Computed values

Q: What does HSEsol give for Al$_2$SeS (space group #160)?
A: The V/N is 23.9 Å³ per atom.

Task: estimate the r2SCAN meta-GGA result for ZnC2O4·2H2O (space group C2/c).
Answer: formation enthalpy -1.21 eV per atom

Q: What does r²SCAN+D4 give for the (0001) surface of Sb$_3$Te$_4$ (space group #166)?
A: The WF is 4.33 eV.

Q: What does band alignment in G0W0 (on r²SCAN's bands) give for the (010) surface of TlYZnS$_3$ (space group #63)?
A: The ionization energy (G0W0) is 5.69 eV and the E$_{vac}$ − E$_{CBM}$ (G_0W_0) is 1.97 eV.

Q: What does r2SCAN meta-GGA give for Y$_4$PtS$_2$ (space group #63)?
A: The mass density is 6.12 g/cc, the energy relative to the most stable decomposition products is 12 meV/atom, the E$_{coh}$ per atom is 5.73 eV per atom and the density of states at the Fermi level is 0.47 per eV per atom.

Q: What does r²SCAN, against HSE06's band edges give for H$_\text{i}$ in Cu$_2$ZnHfTe$_4$ (space group #82)?
A: The donor ionization energy is 0.86 eV, the energy of the defect's acceptor level (E$_{VBM}$ = 0) is 0.58 eV, the min(E$_T$ − E$_V$, E$_C$ − E$_T$) for the deepest defect level is 0.58 eV and the H⁺ interstitial formation energy at the valence band edge is 0.98 eV.

Task: estimate the r2SCAN meta-GGA result for Cd$_2$TeO$_5$ (space group #15).
Answer: net magnetic moment μ 0.00 μB per atom

Q: What does r2SCAN meta-GGA give for Sr2Nb2O7 (space group Cmc21)?
A: The V/N is 13.9 Å³ per atom.
Measurements on it find a volume of 13.58 Å³/atom (diffraction).

Q: What does r2SCAN meta-GGA give for the (110) surface of HfCuAu (space group P4/nmm)?
A: The WF is 4.41 eV.

Task: estimate the HSE06 hybrid DFT result for CdSe (space group #12) (NM calculation).
Answer: computed direct band gap 0.86 eV and mass density 6.87 g/cc
Experimentally, CdSe (P63mc) has a band gap of 1.7 eV (300 K). Experimentally, CdSe (hexagonal, P63mc) has a density of 5.67 g/cm³.

Q: What does HSE06 hybrid DFT give for GdTaO$_4$ (space group #14)?
A: The computed band gap is 5.28 eV.

Task: estimate the r²SCAN+rVV10 result for Ca$_3$Pb$_3$Bi$_6$Te$_{16}$ (space group #12).
Answer: computed band gap 0.49 eV

Task: estimate the r2SCAN meta-GGA result for Zr$_5$H$_4$S$_2$ (space group #139).
Answer: formation enthalpy -0.97 eV per atom

Task: estimate the r²SCAN+rVV10 result for Ge$_5$NbOF$_{15}$ (space group #1).
Answer: bulk modulus K 27 GPa

Q: What does HSE06 hybrid DFT give for BaGeSiO$_5$ (space group #11)?
A: The net magnetic moment μ is 0.00 μB per atom.

Task: estimate the r²SCAN+rVV10 result for Rh$_2$InAl (space group #123).
Answer: bulk modulus K 196 GPa

Task: estimate the r2SCAN meta-GGA result for CrTi$_2$O$_6$ (space group #141) (remark: the magnetic order is undecided).
Answer: maximum local magnetic moment 1.77 μB, saturation magnetization 0.23 T, absolute value of the spin polarization at E$_F$ 100 % and energy change from FM to the most stable non-FM ordering 0.0 meV per magnetic atom

Q: What does r2SCAN meta-GGA give for RbSc4S6 (space group P21/m)?
A: The G is 23 GPa and the Young's modulus E is 58 GPa.

Task: estimate the r²SCAN+rVV10 result for Na$_3$Al$_{14}$Ge$_2$ (space group #139).
Answer: formation enthalpy -0.03 eV per atom

Q: What does r²SCAN+rVV10 give for BeZn$_3$ (space group #194)?
A: The bulk modulus K is 97 GPa.

Task: estimate the r2SCAN meta-GGA result for CdSb$_2$O$_6$ (space group #150).
Answer: net magnetic moment μ 0.00 μB per atom

Q: What does r2SCAN meta-GGA give for Fe3Ni4Zn (space group P4/mmm)?
A: The anisotropy field μ0H_a (r2SCAN) is -0.80 T, the dimensionless magnetic hardness from the r²SCAN meta-GGA is 0.00, the theoretical (BH)_max (r²SCAN) is 0 kJ/m³ and the magnetisation μ_0M computed with the r²SCAN functional is 1.47 T.

Q: What does r2SCAN meta-GGA give for SnB$_4$O$_7$ (space group #2)?
A: The bulk modulus K is 29 GPa.

Task: estimate the r2SCAN meta-GGA result for Fe2AlB2 (space group P4/mbm).
Answer: lowest energy change on exchanging the positions of two dissimilar atoms 2.25 eV